barium hexafluorohafnate (space group R$\bar{3}$m) | DFT-r2SCAN | cell volume per atom: 15.4 Å3/atom
ordered Zn$_{0.75}$Cd$_{0.25}$Se (space group Amm2) | Stillinger-Weber (force field) | cell volume per atom: 26.4 Å3/atom
CuV2O6 (space group P-1) | DFT-r2SCAN | cell volume per atom: 12.3 Å3/atom
ordered Zn$_{0.2}$Hg$_{0.8}$Se (space group I$\bar{4}$m2) | Stillinger-Weber (force field) | cell volume per atom: 27.0 Å3/atom
PdCd (space group Pm$\bar{3}$m) | LAK | cell volume per atom: 18.7 Å3/atom [experiment: PdCd (P4/mmm): volume 16.64 Å³/atom (diffraction)]
Rb$_{2}$AsOF$_{5}$ (space group I4mm) | DFT (LDA) | cell volume per atom: 16.0 Å3/atom
AcRhH$_{6}$ (space group R$\bar{3}$m) | PET-OMat-S (machine-learned potential) | cell volume per atom: 10.0 Å3/atom
Nb$_{5}$Mo$_{3}$ (space group P4/mmm) | DFT-r2SCAN | cell volume per atom: 17.0 Å3/atom
potassium tetrabromomercurate(II) (space group C2/m) | DFT-PBEsol | cell volume per atom: 33.1 Å3/atom
tetragonal BaTiO3 (space group P4mm), -2.4% biaxial strain in the (110) plane | SOGGA | cell volume per atom: 12.1 Å3/atom [experiment: unstrained BaTiO3 (P4mm): volume 12.86 Å³/atom (diffraction)]
Ni$_{2}$Ga$_{2}$Al (space group P$\bar{3}$m1), +1% biaxial strain in the (0001) plane | optB86b-vdW | cell volume per atom: 13.9 Å3/atom
sodium hydrogen fluoride (space group R$\bar{3}$m) | DFT-r2SCAN | cell volume per atom: 11.6 Å3/atom [experiment: volume 11.98 Å³/atom (diffraction)]
RbKBaSnI6 (space group R3) | DFT-r2SCAN | cell volume per atom: 50.3 Å3/atom
monoclinic wolframite scandium orthoniobate | DFT-PBEsol | cell volume per atom: 11.5 Å3/atom
CaN2 (space group I4/mmm) | DFT-PBEsol | cell volume per atom: 12.4 Å3/atom
Hf$_{4}$ZnGa (space group I422) | DFT-HSE06 | cell volume per atom: 19.8 Å3/atom
TiFeCoIn (space group F-43m) | vdW-DF2 | cell volume per atom: 14.8 Å3/atom
ordered CoGa$_{0.5}$Al$_{0.5}$ (space group P4/mmm) | DFT (LDA) | cell volume per atom: 11.1 Å3/atom
In$_{3}$GaSe$_{3}$S (space group R3m), at 1 GPa | DFT (LDA) | cell volume per atom: 25.5 Å3/atom
HgTlCl (space group P4/nmm) | DFT-HSE06 | cell volume per atom: 32.7 Å3/atom
2H-germanium | DFT-PBEsol | cell volume per atom: 22.8 Å3/atom [experiment: Ge (Fd-3m): volume 22.63 Å³/atom (diffraction)]
Ba2SrBr6 (space group P-62m) | DFT-PBEsol | cell volume per atom: 31.1 Å3/atom
ZnAl2Se4 (space group I-4) | MS1 | cell volume per atom: 24.6 Å3/atom [experiment: volume 23.58 Å³/atom (diffraction)]
Ga₂Mn₂YC (space group #123), uniaxially strained by -3% along [100] | HISS | cell volume per atom: 15.4 Å3/atom
In$_{5}$GaAs$_{3}$PSb$_{2}$ (space group P1) | MACE-MPA-0+D3(BJ) (machine-learned potential) | cell volume per atom: 29.1 Å3/atom
Pb$_{4}$CdTeSe$_{4}$ (space group I4/m) | DFT (LDA) | cell volume per atom: 27.0 Å3/atom
ordered Mg$_{0.5}$Cd$_{0.5}$Te (space group P4/mmm) | DFT-r2SCAN | cell volume per atom: 27.4 Å3/atom
ordered GaP$_{0.6}$As$_{0.4}$ (space group Cm), at 1 GPa | GFN1-xTB (tight binding) | cell volume per atom: 22.7 Å3/atom
Ag$_{4}$Al (space group I4/m) | DFT (LDA) | cell volume per atom: 15.8 Å3/atom
HgSe (space group R3m) | DFT-HSE06 | cell volume per atom: 29.5 Å3/atom [experiment: HgSe (F-43m): volume 28.07 Å³/atom (diffraction)]
rutile vanadium(IV) oxide (space group P4$_{2}$/mnm), at 10 GPa | HSE12s | cell volume per atom: 9.3 Å3/atom [experiment: VO2 (P42/mnm) at ambient pressure: volume 9.77 Å³/atom (diffraction)]
Ge4RuP4 (space group P1) | DFT-r2SCAN | cell volume per atom: 18.1 Å3/atom